DFT results

We ran r2SCAN+rVV10 on V_Sc^{0} (20-fold site) in Sc3Fe7Ga2 (C2/m) (relative to the pure elements, supercell of 36 atoms) (remark: doubtful: it includes the strain energy of another functional's geometry) and found that its ΔE_f is 3.9 eV.

We ran PBEsol on Zr_Hf in Mg2Hf2Pt3 (R-3m) (substitution level 1/8) and found that its density of states within about 0.4 eV of the Fermi energy is 0.471 states/eV per atom.

When ordered Si1.5Ge0.5C (Cmc21) is calculated with HSE06, the formation energy from the elements is 0.1 eV per atom.

We ran HSE06 on Cd_Fe in L12 Fe3Ge (substitution level 1/24) (remark: doubtful) and found that its energy of substitution is 1.5 eV.

When LaCN2F(100) surface (Cmcm) (7.7 Å thick) is calculated with r2SCAN+SOC (remark: doubtful: it includes the strain energy of another functional's geometry), the E_surf is 0.7 J/m2.

We ran PBEsol on Ti3Ta (Imm2) and found that its average volume per atom is 17 Å³ per atom.

When a neutral Ge-on-Si antisite (site 2 of 4) in Ge5Si7 (P-4m2) (48-atom cell) is calculated with r2SCAN, the calculated largest gap near E_F is 0.614 eV and the calculated E_LUMO − E_HOMO is 0.614 eV.

We ran HISS on the (110) surface of PdAgZn2 (Fm-3m) (4.3 Å film) and found that its WF is 4.2 eV.

When a slab model of the (10-11) surface of AgCu2Sn4 (thickness ≈ 7 Å, indices referred to the ordered cell) is calculated with HSE06, the WF is 4.2 eV.

We ran PBEsol on Mg4LaY (F-43m) and found that its density of states within about 0.4 eV of the Fermi energy is 1.052 states/eV per atom.

When NaDySe2(11-20) surface (R-3m) (4.1 Å thick) is calculated with SCAN+rVV10, the total magnetic moment per atom is 1.2 μ_B/atom.

We ran r2SCAN on ordered Zn0.25Hg0.75Te (Pmn21) and found that its average volume per atom is 34 Å³ per atom.

When a 2D slab of ZrS2I2 is calculated with mTASK, the IP is 6.5 eV.

When SrAuSbSe3(010) surface (P21/m) (4.0 Å thick) is calculated with HISS (remark: doubtful: it includes the strain energy of another functional's geometry), the E_surf is 0.2 J/m2.

We ran HISS on a slab model of the (100) surface of YMnSiN (slab thickness of about 7 Å, indexed in the ordered cell, Mn atoms nearest the surface replaced with Co) and found that its largest local spin magnetic moment μ_spin is 3.354 μ_B.

We ran r2SCAN on Co4CuSe8(001) surface (F-43m) (4.9 Å thick) and found that its density of states within about 0.2 eV of the Fermi energy is 0.846 states/eV per atom.

We ran optB86b-vdW+U on Tl2VF6 (Fm-3m) and found that its total magnetic moment per atom is 0.1 μ_B/atom.

We ran HSE06 on the (100) surface of SnSe3 (P21/m) (11.1 Å film) and found that its calculated min. direct gap is 0.654 eV.

We ran HSE12 on the (11-20) surface of Hg2Zn3Se3Te2 (R3m) (4.2 Å film) and found that its calculated band-gap energy is 2.9 eV.

We ran MACE-MPA-0 (machine-learned potential) on KSO4 (P-1) (remark: doubtful: it relaxed to a cell whose proportions differ from the given one's by over 8%) and found that its formation energy from the elements is -1.7 eV per atom. When it is measured, the formation enthalpy is -1918 kJ/mol for K2S2O8 (triclinic).

When CaMnAsH(100) surface (P4/nmm) (7.6 Å thick) is calculated with LDA (remark: doubtful), the WF is 3.4 eV.

When SrMgAu2Ge2(11-20) surface (P-3m1) (4.4 Å thick) is calculated with PET-MAD-S 1.6 (machine-learned potential), the E_surf is 0.8 J/m2.

When orthorhombic FeB4 is calculated with HSE06, the average volume per atom is 7 Å³ per atom. Measurements on it find a volume of 7.28 Å³/atom (diffraction).

When La_Sr (9-fold site) in SrGe2 (Pnma) (substitution level 1/8) is calculated with HSE06 (remark: doubtful: it includes the strain energy of another functional's geometry), the energy of substitution is -0.2 eV.

We ran LDA on ScPbIO6(11-20) surface (P312) (8.1 Å thick) (remark: doubtful: it includes the strain energy of another functional's geometry) and found that its E_surf is 1.2 J/m2.

We ran r2SCAN on V_Au^{0} (site 1 of 5) in PtAu15 (P-6m2) (periodic cell with 32 atoms) and found that its mean outward displacement of first-shell atoms from the defect site is -0.041 Å and its displacement d_max of the most displaced host atom is 0.092 Å.

When Se_S (site 1 of 2) in Cs2Ni3S4 (P63/mmc) (substitution level 1/16) is calculated with PBEsol, the calculated largest gap near E_F is 0.745 eV and the calculated E_LUMO − E_HOMO is 0.745 eV.

We ran PBEsol on VNiGe(010) surface (Pnma) (3.6 Å thick) and found that its density of states within about 0.2 eV of the Fermi energy is 0.852 states/eV per atom.

When the (100) surface of LaIrAl3 (I4mm) (4.3 Å film) is calculated with PBEsol, the WF is 3.1 eV.

We ran r2SCAN50 on Ga4VO8 (C2/m) (remark: doubtful) and found that its calculated largest gap near E_F is 7.577 eV.

We ran PBEsol on Zn_Pt in Mg6Rh2Pt (P-3m1) (substitution level 1/4) and found that its density of states within about 0.4 eV of the Fermi energy is 0.385 states/eV per atom.

We ran r2SCAN+rVV10 on ZrTe2 (P63mc) and found that its calculated band-gap energy is 0.0 eV.